BaSrCo4C4 (space group I422), on the lattice of SrCaCo4C4 by r2SCAN+rVV10 -> calculated band gap 0.00 eV
WRu$_{2}$Zn (space group P4/mmm), in the WCo$_{2}$Zn lattice by PBEsol+SOC -> density of states within about 0.2 eV of the Fermi level 0.882 states/eV per atom
TiPdAu (space group I4mm), -1% uniaxial strain along [110] by SevenNet-l3i5 (machine-learned potential) -> volume 16.4 Å³/atom
NaGaSi (space group P4/nmm) by MACE-MPA-0 (machine-learned potential) -> bulk modulus 30 GPa
PtCuF$_{4}$ (space group Immm) by SevenNet-0 (machine-learned potential) -> lowest optical phonon at the zone centre (negative if imaginary) -63.05 cm⁻¹
SrCu2O2 (space group I41/amd) by r²SCAN -> calculated smallest direct gap 2.138 eV; vs experiment: band gap 3.34 eV (polycrystal, spectroscopic ellipsometry)
LaCuO$_{3}$ (space group Pm$\bar{3}$m), 16 GPa by HSE12s -> calculated band gap 0.00 eV
LaRu2SiP (space group I4mm) by r²SCAN -> density of states within about 0.2 eV of the Fermi level 0.414 states/eV per atom
TaIrCo4 (space group F-43m) by GGA-PBEsol -> energy of formation -0.21 eV/atom
ordered SnSe$_{0.25}$S$_{0.75}$ (space group Pm) by HSE -> shortest distance from Se to its first shell of neighbours 2.773 Å, longest distance from Se to its first shell of neighbours 3.296 Å
Mn$_{2}$CuSnS$_{4}$ (space group I$\bar{4}$2m) by vdW-DF-C09 -> net moment 0.00 μB/atom
CeTeF (space group P4/nmm) by GGA-PBEsol -> volume 21.7 Å³/atom
Sr$_{2}$Tl$_{2}$Se$_{5}$ (space group Ima2) by PET-OMAD-S (machine-learned potential) -> volume 30.3 Å³/atom
SnS (space group P21/m), -2% biaxial strain in the (001) plane by r2SCAN+rVV10 -> volume 23.6 Å³/atom; vs experiment: unstrained SnS (Pnma): volume 24.54 Å³/atom (diffraction)
ordered PbCdS$_{0.5}$Se$_{1.5}$ (space group R3m) by SG4 -> volume 31.5 Å³/atom
Fe$_{6}$CoPt$_{2}$Mn (space group P4mm) by PBEsol+DMFT -> largest lasting moment of a d shell in the paramagnet 2.626 μB, largest instantaneous moment of a d shell 2.841 μB
In$_{2}$AlF$_{6}$ (space group C2/m) by GGA-PBEsol -> elastic Debye temperature 321.3 K
iron oxybromide (space group P2/c) by rVV10 -> volume 17.9 Å³/atom
RbK₄AuAs₂ (space group #166) by MACE-MPA-0 (machine-learned potential) -> elastic constant C44 2.83 GPa, Poisson's ratio (Hill average) 0.342, longitudinal speed of sound in a polycrystal 2.592 km/s, transverse speed of sound in a polycrystal 1.270 km/s, elastic Debye temperature 132.2 K
HfNi$_{8}$ (space group I4/mmm) by PBEsol+DMFT -> largest lasting moment of a d shell in the paramagnet 0.199 μB, largest instantaneous moment of a d shell 1.029 μB, mass enhancement of the quasiparticles 1.850
PbCd$_{2}$SSe$_{2}$ (space group Cm) by PET-OMat-S+D3(BJ) (machine-learned potential) (remark: without LO-TO splitting) -> top optical phonon 272 cm-1
MnIr$_{3}$Al$_{2}$ (space group P$\bar{3}$m1), ↑↓↑↓ spin order by GGA-PBEsol -> net moment 0.00 μB/atom
Ta$_{5}$CuAl$_{4}$ (space group P4/mmm) by SevenNet-l3i5 (machine-learned potential) (remark: without LO-TO splitting) -> top optical phonon 327 cm-1
V$_{2}$CuGe (space group Ama2) by GGA-PBEsol -> volume 13.1 Å³/atom
UCo$_{2}$Ge$_{2}$ (space group I4/mmm), (001) biaxial strain, ε = +2.4% by HSE -> net moment 1.24 μB/atom
K3AlF6 (space group I4/m), on the lattice of Rb3AlF6 by evGW@r2SCAN -> calculated band gap 11.33 eV
ordered BeGeP$_{0.5}$Sb$_{0.5}$As (space group Pm), P1 ordering, 50% unlike pairs by GGA-PBEsol (remark: doubtful: it relaxed to a cell whose proportions differ from the given one's by over 8%) -> energy of formation -0.06 eV/atom
Au$_{4}$Cu$_{2}$Li$_{3}$ (space group C2/m) by WC (remark: doubtful: it includes the strain energy of another functional's geometry) -> energy of formation -0.32 eV/atom
GdAgOTe (space group P4/nmm) by r²SCAN -> volume 20.8 Å³/atom
PtCu3 (space group Pm-3m), -2% biaxial strain in the (110) plane by r²SCAN -> density of states within about 0.2 eV of the Fermi level 0.408 states/eV per atom, energy relative to the unstrained cell 9.106 meV/atom, mean in-plane stress, positive in tension -6.035 GPa
InAl$_{5}$As$_{3}$P$_{3}$ (space group P3m1), -2.25% axial strain along [11$\bar{2}$0] at fixed cross-section by GLLB-SC -> hole mass (harmonic mean over directions) 0.329 m_e
TiCo2Ge (space group P4/mmm) by r2SCAN+rVV10 (remark: doubtful: it includes the strain energy of another functional's geometry) -> energy relative to the Fm-3m order 323.4 meV/atom